Calculated properties

We ran SevenNet-0 (machine-learned potential) on quicklime (CaO) in F-43m, cubic and found that its cell volume per atom is 18.2 A^3/atom. Experimentally, CaO (Fm-3m) has a volume of 13.97 Å³/atom (293 K, diffraction).

When rock-salt hafnium nitride in Fm-3m, cubic is calculated with r2SCAN+D3(BJ)-ATM+SOC, the cell volume per atom is 11.5 A^3/atom. Measurements on it find a volume of 11.53 Å³/atom (diffraction).

When hexagonal tungsten disilicide is calculated with HSE06, the cell volume per atom is 13.3 A^3/atom. In experiments on WSi2 (I4/mmm), the volume is 13.48 Å³/atom (diffraction).

When HfSeH2 in R3m (-1.5% biaxial strain in the (0001) plane) is calculated with rev-vdW-DF2, the cell volume per atom is 11.5 A^3/atom.

We ran PBEsol on LaCu2Ga3 in P6/mmm, hexagonal and found that its cell volume per atom is 16.9 A^3/atom.

When Lu3Sb2S in P-3m1, trigonal is calculated with PBEsol, the cell volume per atom is 24.1 A^3/atom.

When Cu2YBiO6 in R3, rhombohedral is calculated with PBEsol, the cell volume per atom is 11.1 A^3/atom.

When nickel trialuminide (NiAl3) in C2/m, monoclinic (+2% uniaxial strain along [100]) is calculated with PET-OMAD-S (machine-learned potential), the cell volume per atom is 13.9 A^3/atom.

We ran r2SCAN on Mg4Au4AlGa3 in P-43m and found that its cell volume per atom is 19.8 A^3/atom.

We ran r2SCAN on Na2CdSiSe4 in I-4 and found that its cell volume per atom is 27.8 A^3/atom.

We ran PET-MAD-S 1.6 (machine-learned potential) on FrLuTe2 in P63/mmc and found that its cell volume per atom is 38.8 A^3/atom.

When MgCd2CuO4 in R3m, rhombohedral is calculated with PBEsol, the cell volume per atom is 13.7 A^3/atom.